Simulation summary

SrAlO₂F in P1 by DFT-r2SCAN -> volume per atom 14.5 Å³ per atom
Pd₈InBi₂ in Immm by DFT-r2SCAN -> volume per atom 17.7 Å³ per atom
CoSO₃·5H₂O in P1 by r²SCAN+rVV10 -> volume per atom 8.1 Å³ per atom
Fr₃(TeO₃)I in P3 by r²SCANh -> volume per atom 39.6 Å³ per atom
Co₂InAlO₆ in P-1 by r²SCAN+U -> volume per atom 11.1 Å³ per atom
ZnNi2GeO5 in R-3m by r²SCAN+U -> volume per atom 10.0 Å³ per atom
Mo₂CoNiPt₃ in Cmcm by DFT-r2SCAN -> volume per atom 14.1 Å³ per atom
RuSi₂As₄ in Pbca, spin-paired calculation by r²SCAN+rVV10 -> volume per atom 18.8 Å³ per atom
ErFe₃N₄ in Amm2 by DFT-r2SCAN -> volume per atom 11.9 Å³ per atom
Cr₅Co₁₁Ga₈ in P-42m by DFT-r2SCAN -> volume per atom 11.8 Å³ per atom
Sb2Te3 in P-3m1 by vdW-DF3-opt2 -> volume per atom 33.2 Å³ per atom [observed: Sb2Te3 (R-3m): volume 31.97 Å³/atom (302 K, diffraction)]
NiFe₂SiO₆ in Pnma by r²SCAN+U -> volume per atom 10.6 Å³ per atom
Y₂Fe₈Os₃Be₆ in R-3m by DFT-r2SCAN -> volume per atom 13.2 Å³ per atom
olivine MgCoSiO₄ by r²SCAN+U -> volume per atom 10.5 Å³ per atom
Cr5Ge in P-3m1 by DFT-r2SCAN -> volume per atom 13.2 Å³ per atom
Cr₂Si in P4₂/mmc by DFT-r2SCAN -> volume per atom 11.8 Å³ per atom
CaBi₂TeSe₃ in Pm by DFT-r2SCAN -> volume per atom 30.5 Å³ per atom
La₃ScGe₃ in C2/c by DFT-r2SCAN -> volume per atom 27.6 Å³ per atom
MoIr in I4₁/amd, spin-paired calculation by DFT-r2SCAN -> volume per atom 14.8 Å³ per atom [observed: MoIr (Pmma): volume 14.64 Å³/atom (diffraction)]
BaClF₅ in I4/mcm by DFT-r2SCAN -> volume per atom 16.1 Å³ per atom
Y2Mn3Al in R-3m by DFT-r2SCAN -> volume per atom 20.3 Å³ per atom
CPN₃ in Cmcm by r²SCAN+rVV10 -> volume per atom 11.3 Å³ per atom
MgZrSe₃ in P2₁/m by r²SCAN+rVV10 -> volume per atom 23.9 Å³ per atom
pentavanadium trisilicide in I4/mcm by DFT-r2SCAN -> volume per atom 13.0 Å³ per atom [observed: volume 13.21 Å³/atom (diffraction)]
Ag₃HgGaTe₄ in P-43m by r²SCAN+rVV10 -> volume per atom 29.4 Å³ per atom
PdHf₂O₆ in P-31c by DFT-r2SCAN -> volume per atom 11.8 Å³ per atom
GaZr₃N₅ in P2/m by DFT-r2SCAN -> volume per atom 13.5 Å³ per atom
BeAlBO4 in Pnma by DFT-r2SCAN -> volume per atom 7.4 Å³ per atom
AlSnAsO₄ in Pbam by r²SCAN+rVV10 -> volume per atom 13.0 Å³ per atom
Pa2AsS in R-3m by DFT-r2SCAN -> volume per atom 22.4 Å³ per atom
rock-salt CrN in Fm-3m by DFT-r2SCAN -> volume per atom 8.9 Å³ per atom [observed: volume 8.92 Å³/atom (diffraction)]
W2FeB6 in P63/mmc by DFT-r2SCAN -> volume per atom 9.0 Å³ per atom